Simulation summary

PBEsol predicts that PbSi4C5 (P3m1) has a DOS within ~0.2 eV of EF of 0.045 states/eV per atom.
PBEsol gives HfMoTe4 (P-6m2) (on the lattice of TiMoTe4) a DOS within ~0.2 eV of EF of 0.331 states/eV per atom.
LDA gives NbMoS2Se2 (P-6m2) ((0001)-plane biaxial strain: +3%, cell clamped out of plane) a DOS within ~0.2 eV of EF of 0.511 states/eV per atom.
WC gives Sb2RuFeO6 (R3) a DOS within ~0.2 eV of EF of 0.671 states/eV per atom, a DOS spin polarization near EF of 37.38 % and a largest on-site spin moment of 3.396 μ_B.
PBE predicts that Al2MnAg (P4/mmm) (using the Al2MnCu cell parameters) has a DOS within ~0.2 eV of EF of 0.508 states/eV per atom, an average band velocity magnitude at EF of 3.421 10⁵ m/s, a DOS spin polarization near EF of -61.04 % and a largest on-site spin moment of 1.446 μ_B.
PBE predicts that HfWC2 (R-3m) (+2% uniaxial strain along [1-100]) has a DOS within ~0.2 eV of EF of 0.291 states/eV per atom, an average band velocity magnitude at EF of 5.924 10⁵ m/s, an E(ε) − E(0) of 6.551 meV atom⁻¹ and a tension-positive uniaxial stress of 9.223 GPa.
PW91 gives SnHgSeTe (Pmm2) (-3% [001] uniaxial strain) a DOS within ~0.2 eV of EF of 0.202 states/eV per atom and an average band velocity magnitude at EF of 6.724 10⁵ m/s.
PBE gives TiVSi4 (F222) ((100)-plane biaxial strain: +2%, cell clamped out of plane) a DOS within ~0.2 eV of EF of 0.377 states/eV per atom, an E(ε) − E(0) of 13.49 meV atom⁻¹ and a mean biaxial stress (tension positive) of 7.347 GPa.
PBEsol gives PtNiSi2 (Pmc21) a DOS within ~0.2 eV of EF of 0.231 states/eV per atom.
revTPSS predicts that PbRuP2 (R3m) (P = 2 GPa) has a DOS within ~0.2 eV of EF of 0.627 states/eV per atom and an average band velocity magnitude at EF of 4.740 10⁵ m/s.
LDA gives Nb2Ni3Ag (R-3m) a DOS within ~0.2 eV of EF of 1.636 states/eV per atom and a largest on-site spin moment of 0.002 μ_B.
PBE predicts that Sr2TaSnO6 (P4/mmm) (at 1.5 GPa) (remark: doubtful) has a DOS within ~0.2 eV of EF of 0.131 states/eV per atom.
LDA gives ScVGe4 (F222) ((010) plane strained biaxially by +1%) a DOS within ~0.2 eV of EF of 0.475 states/eV per atom.
PBEsol gives Cu3Pt (Fm-3m) a DOS within ~0.2 eV of EF of 0.311 states/eV per atom and an average band velocity magnitude at EF of 7.897 10⁵ m/s.
r²SCAN+D3(BJ) predicts that Ag4SnIn (R3) (P = 8 GPa) has a DOS within ~0.2 eV of EF of 0.249 states/eV per atom.
PBE predicts that HfNiSi4 (R-3m) has a DOS within ~0.2 eV of EF of 0.326 states/eV per atom.
SCAN predicts that AuGaAl (F-43m) ((001)-plane biaxial strain: +4.5%, cell clamped out of plane) has a DOS within ~0.2 eV of EF of 0.300 states/eV per atom and an average band velocity magnitude at EF of 11.10 10⁵ m/s.
r²SCAN gives RhCo (P3m1) (remark: not the ground state) a DOS within ~0.2 eV of EF of 1.071 states/eV per atom, an average band velocity magnitude at EF of 3.358 10⁵ m/s, a DOS spin polarization near EF of -27.07 % and a largest on-site spin moment of 2.081 μ_B.
r²SCAN+rVV10 gives BaCuTiO4 (I4mm) (at 8 GPa) (remark: doubtful) a DOS within ~0.2 eV of EF of 0.090 states/eV per atom.
RPBE gives a sheet of CuSnO2 a DOS within ~0.2 eV of EF of 0.249 states/eV per atom.
PBE predicts that PtCo3GeSi3 (R3) (P = 7.5 GPa) has a DOS within ~0.2 eV of EF of 0.435 states/eV per atom.
PW91 predicts that Sn4PbSi3 (Pmm2) (using the Sn4GeSi3 cell parameters) has a DOS within ~0.2 eV of EF of 0.095 states/eV per atom.
In the lab, Cu (Fm-3m) shows a shear modulus of 45 GPa (approximate), a Young's modulus of 125 GPa (fcc), a C11 of 168.4 GPa (single crystal, 300 K) and a C12 of 122.5 GPa (fcc, single crystal, listed beside 0 K calculations). PBE gives Cu (Fm-3m) a DOS within ~0.2 eV of EF of 0.308 states/eV per atom, an average band velocity magnitude at EF of 10.78 10⁵ m/s, a shear modulus (VRH average) of 51.24 GPa, an E_VRH of 137.1 GPa, a C11 of 176.6 GPa and a C12 of 123.3 GPa.
vdW-DF-C09 predicts that ordered Zr0.5Ti0.5Ge (Pmn21) (using the ZrTiSi2 cell parameters) has a DOS within ~0.2 eV of EF of 0.258 states/eV per atom.